First-principles data

| Compound | Symmetry | Theory | Result | experiment |
|---|---|---|---|---|
| WNaO3 | #12 | DFT-r2SCAN | volume per atom 11.8 A^3/atom | WNaO3 (Pm-3m): volume = 11.41 Å³/atom (diffraction) |
| Ti4N5(001) | #12 | DFT-r2SCAN | surface formation energy 1.33 J/m² | - |